SG4 gives SrPdCuGe₂ (space group I4̄m2) a density of electronic states g(E) within roughly 0.2 eV on either side of the Fermi level of 0.477 states/eV per atom.
r2SCAN+D4 predicts that C₄BiSbO₆ (space group Cm) (remark: doubtful: it includes the strain energy of another functional's geometry) has a mixing energy relative to C₂BiO₃ and C₂SbO₃ in the C2/m structure of 2.796 meV per atom.
DFT (r2SCAN) gives Ga₂TeS (space group R3m) a density of electronic states g(E) within roughly 0.2 eV on either side of the Fermi level of 0.221 states/eV per atom and a ⟨vF⟩ of 7.215 10⁵ m/s.
HSEsol predicts that TiIrRhPt (space group Pmmm) has a density of electronic states g(E) within roughly 0.4 eV on either side of the Fermi level of 0.321 states/eV per atom and a mixing energy relative to TiIrPt₂ and TiIrRh₂ in the P4/mmm structure of -56.57 meV per atom.
PET-OMAD-S (machine-learned potential) predicts that BaCu₂AlS₄ (space group I4̄2m) has a cell volume per atom of 20.4 Å3/atom.
DFT-PBEsol predicts that PtNiCuAl₃ (space group Amm2) has a density of electronic states g(E) within roughly 0.2 eV on either side of the Fermi level of 0.326 states/eV per atom, a directionally averaged bare plasma frequency of 6.484 eV and a directionally averaged resistivity–mean free path product of 9.526 10⁻¹⁶ Ω m².
When CuGaTe2 (I-42d) is measured, the formation enthalpy is -168.2 kJ/mol. DFT (r2SCAN) predicts that copper gallium telluride (space group R3̄m) has a ΔEf of -0.10 eV per atom.
SCAN0 predicts that LiAgS (space group F4̄3m) has a computed band gap Eg of 2.27 eV.
DFT-PBEsol gives VIrAl2 (space group P4/mmm) a density of electronic states g(E) within roughly 0.2 eV on either side of the Fermi level of 0.772 states/eV per atom, a ⟨vF⟩ of 3.596 10⁵ m/s, a modulus of rigidity (Hill average) of 74.50 GPa, a Hill Young's modulus EH of 198.1 GPa, an elastic constant C11 of 290.6 GPa and an elastic constant C12 of 140.7 GPa.
hybrid DFT (HSE06) gives CsRbHOCl (space group P1) (+0.75% biaxial strain in the (001) plane) a computed smallest valence-to-conduction band gap at the same k-point of 4.697 eV.
DFT-PBEsol gives TaNb5Co2 (space group I4/mmm) a density of electronic states g(E) within roughly 0.2 eV on either side of the Fermi level of 1.111 states/eV per atom, a modulus of rigidity (Hill average) of 44.98 GPa, a Hill Young's modulus EH of 125.7 GPa, an elastic constant C11 of 278.7 GPa, an elastic constant C12 of 196.9 GPa and an elastic constant C13 of 148.1 GPa.
DFT-PBEsol predicts that Sr2ZrO4 (space group Pbam) (remark: without LO-TO splitting) has a maximum zone-center phonon frequency (no LO-TO splitting) of 620 cm^-1.
MACE-MPA-0 (machine-learned potential) gives LaNi2Si (space group R-3m) a lowest optical-branch frequency at the BZ center (negative for an imaginary mode) of 70.14 cm^-1.
GW (G₀W₀@r2SCAN) gives nickel perrhenate (space group P3̄m1) (+3% biaxial strain in the (0001) plane) a computed band gap Eg of 4.98 eV.
DFT-PBEsol gives Cu2GeSe2Te (space group Imm2) (remark: without LO-TO splitting) a maximum zone-center phonon frequency (no LO-TO splitting) of 258 cm^-1.
DFT-PBEsol gives InAl₃As₄ (space group Pm) (remark: doubtful) an electron effective mass of 0.09 m0.
DFT (LDA) predicts that CaPbMo2O8 (space group I-4) has an electron effective mass of 2.08 m0.
DFT-PBEsol predicts that RbKAu4P2 (space group I-4) has an electron effective mass of 0.10 m0.
DFT (LDA) predicts that HfNbCN (space group R3m) has a density of electronic states g(E) within roughly 0.2 eV on either side of the Fermi level of 0.327 states/eV per atom, a ⟨vF⟩ of 6.832 10⁵ m/s, a directionally averaged bare plasma frequency of 6.443 eV, a Drude ħω_p (ab-plane component) of 7.017 eV, a Drude ħω_p (c-axis component) of 5.106 eV and a directionally averaged resistivity–mean free path product of 9.053 10⁻¹⁶ Ω m².
DFT (LDA) predicts that MgZrAg (space group P6₃/mmc) has a cell volume per atom of 18.5 Å3/atom.
hybrid DFT (HSE06) predicts that Y₂Ni₂Sn (space group Immm) (remark: doubtful: it includes the strain energy of another functional's geometry) has a ΔEf of -0.64 eV per atom.
DFT (r2SCAN) gives ZnCdC₂N₄ (space group P2/m) a D_calc of 4.492 g/cm³, an average nearest-neighbor distance ⟨dNN⟩ of 1.485 angstrom, a Cd–neighbour distance averaged over the 6 closest atoms of 2.351 angstrom and a Zn–neighbour distance averaged over the 6 closest atoms of 2.209 angstrom.
SOGGA predicts that W₂RhCo (space group I4/mmm) has a cell volume per atom of 13.6 Å3/atom.
In experiments on unstrained MoIr (Pmma), the volume is 14.64 Å³/atom (diffraction). MACE-MPA-0 (machine-learned potential) gives B19 MoIr (-1% uniaxial strain along [001]) a cell volume per atom of 14.8 Å3/atom.